Simulation summary

formula, space group, system, theory, remark, result, measured
Sn5SiP6, Cm, -, DFT (PBEsol), doubtful: it includes the strain energy of another functional's geometry, ΔH_mix relative to SnP (R3m) and SiP (R3m) 17.70 meV/atom, -
HfZrMn4, F-43m, -1% uniaxial strain along [110], AM05, -, density of states within about 0.2 eV of the Fermi energy 1.097 states/eV per atom; degree of spin polarisation around EF 36.39 %; maximum atom-resolved spin moment 0.853 Bohr magnetons, -
Ge4Te3Se, R3m, -, PET-OMAD-S (machine-learned potential), -, E_f -0.13 eV/atom, -
Ir3PtCu4, P4/mmm, on the lattice of Ir3PtAl4, MS1, -, theoretical band gap Eg 0.00 eV, -
SrCu2Te2, I4/mmm, -, rev-vdW-DF2, -, E_f -0.59 eV/atom, -
Ga3SbN3As, P3m1, -, r2SCAN meta-GGA, -, atomic volume 14.8 Å³ per atom, -
TeO2, C2, "+3% biaxial strain in the (100) plane, other dimensions held", DFT (PBEsol), doubtful: it relaxed to a cell whose proportions differ from the given one's by over 8%, lowest zone-center optical phonon frequency (negative if imaginary) 89.14 cm⁻¹; mean clamped-ion dielectric constant 5.149; orientationally averaged refractive index in the long-wavelength limit 2.269, "unstrained TeO2 (P41212): refractive index = 2.26 (at 633 nm); unstrained TeO2 (alpha, tetragonal paratellurite, P41212): electronic permittivity = 5.38 (single crystal, along c, 300 K, FT-IR reflectance)"
Mo2Si, P-62m, -, optB88-vdW, -, density of states within about 0.2 eV of the Fermi energy 0.625 states/eV per atom, -
MgCdO2, R3m, -, WC, doubtful: it includes the strain energy of another functional's geometry, energy difference ΔE with respect to the R-3m phase 86.11 meV/atom, -
BaCd3Te4, P4/mmm, -, TASK, -, density of states within about 0.2 eV of the Fermi energy 0.341 states/eV per atom, -
molybdenum phosphide (MoP), P-6m2, +1.5% biaxial strain in the (0001) plane, r2SCAN meta-GGA, -, density of states within about 0.2 eV of the Fermi energy 0.418 states/eV per atom; avg. Fermi velocity vF 5.857 10⁵ m/s; orientationally averaged unscreened plasma frequency 5.327 eV; basal-plane Drude plasma energy ħω_p 5.077 eV; Drude ħω_p (c-axis component) 5.793 eV; mean ρ0 × λ over crystal directions 11.49 10⁻¹⁶ Ω m², -
InGa6As4Sb3, Cm, -, HSE06 hybrid DFT, -, theoretical band gap Eg 0.41 eV, -